First-principles data

Q: What does r2SCAN meta-GGA give for Cd$_{2}$Zn$_{3}$STe$_{4}$ [R3m]?
A: The enthalpy of formation is -0.6 eV/atom.

Task: estimate the rev-vdW-DF2 result for rock-salt yttrium monotelluride [Fm$\bar{3}$m].
Answer: incompressibility 66 GPa
Experiment gives it a bulk modulus of 67 GPa (powder, high-pressure energy-dispersive XRD).

Q: What does PET-MAD-S 1.6 (machine-learned potential) give for a neutral H interstitial in Cu7P [Fm-3m] (32-atom cell, Cu-rich)?
A: The formation energy E$_{f}$ is 0.4 eV.

Q: What does HSE06 hybrid DFT give for Mn$_{2}$Fe$_{2}$Pd$_{3}$Ni [F222]?
A: The density of electronic states g(E) within roughly 0.4 eV on either side of the Fermi level is 0.317 states/eV per atom, the degree of spin polarisation around E$_{F}$ is -33.40 % and the maximum local spin moment is 4.156 μ_B.

Q: What does optB88-vdW give for neutral N at an interstitial site in SrPd$_{12}$ [Immm] (periodic cell with 26 atoms)?
A: The density of electronic states g(E) within roughly 0.4 eV on either side of the Fermi level is 1.279 states/eV per atom.

Q: What does HSE06 hybrid DFT give for a (0 0 1) slab of BaRh$_{4}$Sn$_{6}$ [I$\bar{4}$2m] (film 14.4 angstroms in thickness)?
A: The E$_{vac}$ − E$_{F}$ is 4.2 eV.

Q: What does r²SCAN+D3(BJ)-ATM give for a (0 1 0) slab of RbLiCdS$_{2}$ [C2/m] (film 6.3 angstroms in thickness)?
A: The EA is 2.9 eV.

Task: estimate the HSE12s result for FePd2S2 [Ibam].
Answer: theoretical E$_{g}$ 0.0 eV

Q: What does r²SCAN+D3(BJ) give for a two-dimensional structure of tetragonal H$_{4}$NBr (2-layer slab)?
A: The CBM effective mass is 0.44 m_e.

Q: What does r2SCAN meta-GGA give for a (11$\bar{2}$0) slab of CaBSi [P$\bar{6}$m2] (film 10.6 angstroms in thickness)?
A: The average nearest-neighbour interatomic distance is 2.311 angstrom, the height difference between the highest and lowest nuclei in the film is 9.691 angstrom and the separation of the closest pair of atoms is 1.964 angstrom.

Q: What does r²SCAN+SOC give for a (10$\bar{1}$0) slab of YNb$_{2}$B$_{6}$ [P6/mmm] (film 14.1 angstroms in thickness) (remark: doubtful: it includes the strain energy of another functional's geometry)?
A: The surface energy σ is 3.7 J m⁻².

Task: estimate the rVV10 result for a neutral S monovacancy in USAs [P4/nmm] (24-atom simulation cell, with respect to the elemental phases) (remark: doubtful: it includes the strain energy of another functional's geometry).
Answer: formation energy E$_{f}$ 4.6 eV